Calculated properties

r²SCANh+SOC predicts that KAg2YCl6 (space group R-3) has an average volume per atom of 30.0 Å³/atom.
PET-OMAD-S (machine-learned potential) gives Al3In3P4As2 (space group P3m1) an average volume per atom of 23.7 Å³/atom.
DFT (r2SCAN) gives Co6ZnGaPb4 (space group P6/mmm) (remark: doubtful: the cell isn't fully relaxed) an average volume per atom of 17.8 Å³/atom.
r²SCAN+D3(BJ) predicts that ordered NbS0.75Se1.25 (space group P3m1) has an average volume per atom of 21.3 Å³/atom.
DFT (r2SCAN) gives SnPb2S2I2 (space group C2/m) an average volume per atom of 34.7 Å³/atom.
r²SCAN+D3(BJ) predicts that 1T-platinum diselenide (space group P-3m1) (uniaxial strain ε = +1% along [11-20]) has an average volume per atom of 21.0 Å³/atom. As measured, unstrained PtSe2 (P-3m1) has a volume of 20.18 Å³/atom (diffraction).
GFN1-xTB (tight binding) predicts that Ag2HgBr2I2 (space group P1) ((010) in-plane biaxial strain of +0.75%) has an average volume per atom of 35.6 Å³/atom.
optB88-vdW gives zircon-type lutetium arsenate (pressure: 6 GPa) an average volume per atom of 12.4 Å³/atom. Experimentally, LuAsO4 (I41/amd) at ambient pressure has a volume of 12.53 Å³/atom (diffraction).
PET-MAD-S 1.6 (machine-learned potential) predicts that Zr5Cd (space group P4/mmm) has an average volume per atom of 22.8 Å³/atom.
hybrid DFT (HSE06) gives LiHf2Ti (space group P4/mmm) an average volume per atom of 20.0 Å³/atom.
SCAN predicts that Ti2Se (space group P63/mmc) has an average volume per atom of 17.5 Å³/atom. Experiment gives Ti2Se (Pnnm) a volume of 16.46 Å³/atom (diffraction).
DFT (PBEsol) predicts that NbZr3Ti2N6 (space group P-3m1) has an average volume per atom of 10.7 Å³/atom.